At the HSEsol level, Ba3Ti2PbO9 in Amm2 shows a theoretical energy band gap of 2.4 eV.
At the HSE06@PBE level, 2H-MoTe2 in P63/mmc ([11-20] axis strained uniaxially by +1%) shows a theoretical energy band gap of 1.1 eV. As measured, unstrained MoTe2 (2H, P63/mmc) has a band gap of 1.0 eV (indirect, bulk).
According to revTPSS, TaRuIrCo in Pmmm (biaxially strained by -1.5% in the (100) plane) has a theoretical energy band gap of 0.0 eV.
According to HSE06@PBE, Ba2PbO4 in Pbam (at the lattice parameters of Sr2PbO4) has a theoretical energy band gap of 2.7 eV. In experiments on unstrained Ba2PbO4 (tetragonal, I4/mmm), the band gap is 1.7 eV (powder).